Simulation summary

L10 FeNi | r2SCAN+rVV10 | density of states within about 0.2 eV of the Fermi level 0.585 states/eV per atom | mean Fermi velocity 5.367 10⁵ m/s | spin polarisation near the Fermi level -56.00 % | largest spin moment on one atom 2.900 μB; vs lab value: FeNi (alloy, Fm-3m): ordered moment = 2.6 μB (for Fe, neutron diffuse scattering)
MgO6Sc2Sn (Imm2) | DFT (PBE) | mean electron mass 0.42 m_e